Compound & Space group & System & Functional & Remark & Mean atomic volume [A^3/atom] & experimental value \\
\hline
Cd6S5Se & P3m1 & +0.8% (10-10) biaxial strain & PBEsol & - & 25.3 & - \\
YScSb4 & Amm2 & at 1.5 GPa & PBE & - & 25.4 & - \\
Ga2AlNAs2 & I-4m2 & - & PBE & - & 19.1 & - \\
LaScS3 & Pnma & -0.75% biaxial strain in the (010) plane & PET-MAD-S 1.6 (machine-learned potential) & - & 22.8 & - \\
PbCdSe2 & P3m1 & - & MACE-MPA-0 (machine-learned potential) & - & 35.0 & - \\
MnNbAs2 & P-3m1 & -1% (0001) biaxial strain & PBEsol & - & 15.7 & - \\
NaSrHfBiO6 & F-43m & - & PBEsol & - & 13.9 & - \\
W2O3Te3 & Cmm2 & - & PET-MAD-S 1.6 (machine-learned potential) & doubtful: it relaxed to a cell whose proportions differ from the given one's by over 8% & 32.4 & - \\
SnSiGe2 & R3m & - & revPBE+SOC & - & 26.5 & - \\
SrTi2GeO6 & P4/mmm & at p = 2 GPa & PBEsol & - & 11.4 & - \\
Ba2ZrTiO6 & P4mm & - & rigid-ion Morse (force field) & doubtful & 13.9 & - \\
YNbO4 & I-4m2 & - & PBEsol & - & 14.5 & YNbO4 (C2/c): volume = 12.22 Å³/atom (diffraction) \\
TaWS4 & P-6m2 & +1% (0001) biaxial strain & PBE+D3(BJ) & - & 18.4 & - \\
Cd2HgS2Se & Cm & - & LDA & - & 25.1 & - \\
Si2GeC & P-4m2 & -1.6% uniaxial strain along [110] & PBEsol & - & 14.9 & - \\
CsK3Cl4 & R-3m & uniaxial [11-20] strain of -2.4% & SevenNet-l3i5+D3(BJ) (machine-learned potential) & - & 33.0 & - \\
RbH2PO3Te & Cm & - & MACE-MPA-0 (machine-learned potential) & - & 19.1 & - \\
tetragonal WO3 & P4/ncc & - & r2SCAN & - & 13.6 & volume = 13.74 Å³/atom (diffraction) \\
CdZnSnO4 & Imma & - & MACE-MPA-0 (machine-learned potential) & - & 13.3 & - \\
fcc ScH2 & - & +3% (001) biaxial strain & LDA & - & 8.8 & unstrained ScH2 (Fm-3m): volume = 9.12 Å³/atom (diffraction) \\
rutile TiO2 & P42/mnm & +1.5% biaxial strain in the (100) plane & rigid-ion Morse (force field) & - & 10.6 & unstrained TiO2 (P42/mnm): volume = 10.39 Å³/atom (300 K, diffraction) \\
Lu & P63/mmc & - & PBEsol & - & 27.5 & volume = 29.50 Å³/atom (diffraction) \\
HfO2 & P42/nmc & uniaxial [100] strain of -1.6% & PBEsol & - & 10.9 & unstrained HfO2 (P21/c): volume = 11.53 Å³/atom (diffraction) \\
CaLaScO4 & I4mm & - & SevenNet-l3i5 (machine-learned potential) & - & 15.3 & - \\